We ran DFT (PBE) on zincblende cadmium(II) telluride (-1% (111) biaxial strain) (remark: without LO-TO splitting) and found that its highest optical phonon frequency at Γ is 134 cm^-1. In the lab, unstrained CdTe (F-43m) shows a highest zone-centre phonon of 141 cm⁻¹ (Raman scattering).
We ran DFT (PBE) on tetragonal Li6SiWTe8 (space group P-42m, tetragonal) (+1.6% (001) biaxial strain) and found that its a-axis lattice constant is 6.778 angstrom, its unit cell dimension c is 13.07 angstrom, its ρ_calc is 3.525 g/cm^3, its mean nearest-neighbor separation is 2.640 angstrom, its shortest Te nearest-neighbour distance is 2.550 angstrom and its longest Te bond length in the first coordination shell is 2.869 angstrom.
When Sr3HfTiO7 (space group I4mm) (+1.5% uniaxial strain along [001]) is calculated with DFT (PBEsol), the a-axis lattice constant is 3.994 angstrom, the unit cell dimension c is 20.75 angstrom, the ρ_calc is 6.033 g/cm^3, the mean nearest-neighbor separation is 2.135 angstrom, the shortest O nearest-neighbour distance is 1.933 angstrom and the longest O bond length in the first coordination shell is 2.113 angstrom.
When Fe (space group Fm-3m) (+1.6% biaxial strain in the (001) plane) is calculated with EAM (force field), the average volume per atom is 11.8 Å3/atom. In experiments on unstrained Fe (Im-3m), the volume is 11.78 Å³/atom (diffraction).
When trigonal InGa2Sb2As (space group P3m1, trigonal) is calculated with revPBE+D3(BJ), the calculated energy gap is 0.00 eV.
When tetragonal ordered Sn0.25Si0.75 (space group P-4m2, tetragonal) (biaxially strained by +2% in the (110) plane, cell otherwise fixed) is calculated with GW (G0W0 from PBE), the calculated energy gap is 0.53 eV.
We ran DFT (PBE) on orthorhombic ordered In0.5Al0.5N (space group Pmn21, orthorhombic) (pressure: 6 GPa) and found that its average volume per atom is 12.6 Å3/atom.
When ZrO2 (space group P42/nmc) (at 6 GPa) is calculated with DFT (PBEsol), the relative change in volume ΔV/V_0 is -2.926 %.
We ran PET-OMAD-S (machine-learned potential) on orthorhombic Mo3NbN4 (space group Cmmm, orthorhombic) and found that its lowest zone-center optical phonon frequency (negative if imaginary) is -321.6 cm^-1.
We ran PBE+D3(BJ) on rhombohedral In3Al4P4As3 (space group R3m, rhombohedral) (remark: doubtful: it includes the strain energy of another functional's geometry) and found that its formation energy is -0.32 eV per atom.
We ran vdW-DF-C09 on tetragonal PtCoAl2 (space group P4/mmm, tetragonal) and found that its net spin moment is 0.17 μB per atom.
We ran PET-OMat-S (machine-learned potential) on monoclinic GeBiSbTe4 (space group C2/m, monoclinic) and found that its average volume per atom is 31.3 Å3/atom.
We ran DFT (PBEsol) on rhombohedral KLaNBr (space group R3m, rhombohedral) and found that its a-axis lattice constant is 3.892 angstrom, its unit cell dimension c is 22.55 angstrom, its ρ_calc is 4.579 g/cm^3, its mean nearest-neighbor separation is 2.765 angstrom, its shortest La nearest-neighbour distance is 2.399 angstrom and its longest La bond length in the first coordination shell is 2.399 angstrom.
We ran rigid-ion Morse (force field) on tetragonal Ba4ZrTiSn2O12 (space group I4/mmm, tetragonal) (biaxially strained by +2% in the (100) plane, cell otherwise fixed) and found that its total energy per atom referenced to zero strain is 12.60 meV/atom and its avg. in-plane stress (+ = tension) is 6.923 GPa.
When stishovite (silicon(IV) oxide) (space group P42/mnm, tetragonal) is calculated with SCAN, the calculated energy gap is 5.67 eV. Experimentally, it has an optical gap of 8.75 eV (single crystal, 290 K, optical absorption threshold).
When monoclinic PbGa2O4 (space group Cc, monoclinic) is calculated with DFT (PBE), the formation energy is -1.60 eV per atom.
We ran DFT (PBEsol) on In2PSb (space group P3m1) (+1% biaxial strain in the (11-20) plane) and found that its calculated energy gap is 0.00 eV.
When SnSiGe2 (space group Pm) is calculated with SevenNet-0 (machine-learned potential), the average volume per atom is 25.5 Å3/atom.
We ran DFT (PBEsol) on trigonal Cr3NiBi4 (space group P-3m1, trigonal) (fixed Cr3NiSb4 cell) and found that its near-Fermi-level density of states (DOS, window half-width ≈ 0.2 eV) is 0.711 states/eV per atom, its spin polarization near the Fermi level is -4.03 % and its max. atomic spin moment m_s is 2.764 Bohr magnetons.
When trigonal LiMo3S6 (space group P-3m1, trigonal) (pressure: 1.5 GPa) is calculated with DFT (PBEsol), the near-Fermi-level density of states (DOS, window half-width ≈ 0.2 eV) is 0.543 states/eV per atom.
When rhombohedral Ba2OTe (space group R-3m, rhombohedral) is calculated with DFT-LDA, the average electron effective mass is 0.43 mₑ.
When trigonal Pt2Al3 (space group P-3m1, trigonal) is calculated with r2SCAN meta-GGA, the average volume per atom is 15.9 Å3/atom.
When Zr2Ti2CN3 (space group R-3m) (+1.5% biaxial strain in the (0001) plane, other dimensions held) is calculated with r2SCAN meta-GGA, the calculated energy gap is 0.00 eV.
When BiPd (space group Cmc21) (+1.5% uniaxial strain along [100], other dimensions held) is calculated with WC, the near-Fermi-level density of states (DOS, window half-width ≈ 0.4 eV) is 0.479 states/eV per atom.
We ran DFT (PBE) on trigonal ordered Si0.5Ge0.5 (space group P3m1, trigonal) (-0.8% (0001) biaxial strain) and found that its total energy per atom referenced to zero strain is 1.709 meV/atom and its avg. in-plane stress (+ = tension) is -1.554 GPa.
We ran optB88-vdW on orthorhombic BaSrNbTiO6 (space group Pmmm, orthorhombic) and found that its near-Fermi-level density of states (DOS, window half-width ≈ 0.2 eV) is 0.221 states/eV per atom.
We ran DFT (PBE) on orthorhombic Ge2N2O (space group Cmc21, orthorhombic) (+1% (001) biaxial strain) and found that its a-axis lattice constant is 9.554 angstrom, its b lattice parameter is 5.908 angstrom, its unit cell dimension c is 5.182 angstrom, its ρ_calc is 4.298 g/cm^3, its mean nearest-neighbor separation is 1.819 angstrom and its shortest O nearest-neighbour distance is 1.797 angstrom. In the lab, Ge2N2O (Cmc21) shows a = 9.312, b = 5.755, c = 5.105 Å (diffraction, on the paper's own axes).
We ran DFT (PBEsol) on rhombohedral GaScO3 (space group R-3, rhombohedral) (fixed GaAlO3 cell) and found that its calculated energy gap is 4.79 eV.
When cubic perovskite lead(II) titanate (optimization started from an orthorhombic Pmmm cell) is calculated with optB88-vdW+U, the calculated direct band gap is 2.257 eV.
We ran DFT-LDA on TiN (space group Fm-3m) (on the lattice of ZrN) and found that its near-Fermi-level density of states (DOS, window half-width ≈ 0.2 eV) is 0.568 states/eV per atom, its Fermi velocity averaged over the Fermi surface is 5.589 10⁵ m/s, its arithmetic mean of the Voigt and Reuss shear moduli is 91.08 GPa, its Young's modulus (Voigt–Reuss–Hill average) is 205.0 GPa, its elastic stiffness c11 is 162.0 GPa and its elastic stiffness c12 is 55.90 GPa. As measured, unstrained TiN (cubic, Fm-3m) has a shear modulus of 192 GPa and a Young's modulus of 370 GPa.
When monoclinic strontium aluminum tantalate (space group C2/m, monoclinic) is calculated with DFT (PBEsol), the O-site bond length averaged over the 2 nearest neighbours is 1.945 angstrom.
When trigonal Al2NP (space group P3m1, trigonal) (+2.4% (10-10) biaxial strain) is calculated with DFT-LDA, the average volume per atom is 15.1 Å3/atom.